[B3LYP] orthorhombic TiY2O5 [Cmcm, #63]: calculated direct band gap = 5.135 eV
[PBE0] cubic zinc telluride: calculated direct band gap = 2.541 eV [expt.: band gap = 2.3 eV (bulk)]
[PBE] TiWAl6 [P4/mmm]: min. optical phonon freq. at Γ (imag. as negative) = 128.0 1/cm
[PBE] monoclinic ordered In0.75Al0.25N [Pm, #6] (remark: doubtful: it includes the strain energy of another functional's geometry): enthalpy of formation = -0.19 eV atom⁻¹
[PBE] CuIrNiAl [R3m]: density of states within about 0.2 eV of the Fermi energy = 0.764 states/eV per atom
[PBEsol] rhombohedral Co3GeSi4 [R3, #146]: calculated E_gap = 0.00 eV
[LAK] InB2N3, freestanding sheet: conduction band minimum below the vacuum level = 1.77 eV
[PET-MAD-S 1.6+D3(BJ) (machine-learned potential)] Li4AsH [I41/a], -0.75% uniaxial strain along [001]: V/N = 14.6 Å3/atom
[LAK] monoclinic ordered Y2Al0.5Ga0.5N3 [Cm, #8], keeping the In4AlGaN6 lattice: electron band mass = 0.36 m₀
[LDA] monoclinic CuGeO2 [C2/m, #12], 3 GPa: density of states within about 0.2 eV of the Fermi energy = 0.423 states/eV per atom
[PBE] tetragonal Al3Cu3N2F6 [P-4m2, #115], 4 GPa: V/N = 10.4 Å3/atom
[PBE] tetragonal MgKSb [P4/nmm, #129], (110) biaxial strain, ε = -4.5%: V/N = 30.8 Å3/atom [expt.: unstrained MgKSb (P4/nmm): volume = 31.65 Å³/atom (diffraction)]
[PW91] InY2AlN4 [P3m1]: calculated direct band gap = 1.113 eV
[LDA] hexagonal hafnium(IV) selenide (HfSe2) [P63/mmc, #194] (remark: doubtful: it includes the strain energy of another functional's geometry): energy difference ΔE with respect to the octahedral 1T phase = 171.8 meV/atom
[MACE-MPA-0 (machine-learned potential)] monoclinic CoWTi2Si4 [Pm, #6] (remark: without LO-TO splitting): highest phonon wavenumber at q = 0 (without LO–TO splitting) = 413 1/cm
[vdW-DF-C09] Ruddlesden-Popper dibarium stannate [I4/mmm, #139], (001) biaxial strain, ε = -3.6%: min. optical phonon freq. at Γ (imag. as negative) = 105.1 1/cm
[EAM (force field)] hexagonal PdCo [P63/mmc, #194]: V/N = 13.2 Å3/atom
[PBE0@PBE] GaAl2Sb3 [P3m1]: calculated E_gap = 1.74 eV
[GLLB-SC] monoclinic AgLiP2S6 [C2, #5], (010) biaxial strain, ε∥ = -1.5%, ε⊥ = 0 (remark: doubtful): hole effective mass (harmonic mean over directions) = 1.002 m₀
[MACE-MPA-0 (machine-learned potential)] HfCr5CN5 [P3m1] (remark: without LO-TO splitting): highest phonon wavenumber at q = 0 (without LO–TO splitting) = 555 1/cm
[PBE+D3] trigonal ordered Ga0.75Al0.25As [P3m1, #156]: calculated direct band gap = 0.507 eV [expt.: Ga0.75Al0.25As (alloy, F-43m): band gap = 1.81 eV (film, 300 K, direct, reflectivity)]
[PBEsol] Na2CdPbO4 [I-4m2], at 3 GPa: V/N = 12.6 Å3/atom
[PBEsol] tetragonal ordered InP0.5As0.5 [P-4m2, #115], +2% strain along [001], no Poisson relaxation: ⟨dNN⟩ = 2.592 Å, shortest P–neighbor distance in the first coordination shell = 2.577 Å, d_max from P to its first coordination shell = 2.577 Å
[LDA] Cu2Ni3Sn2 [Cm]: density of states within about 0.2 eV of the Fermi energy = 0.623 states/eV per atom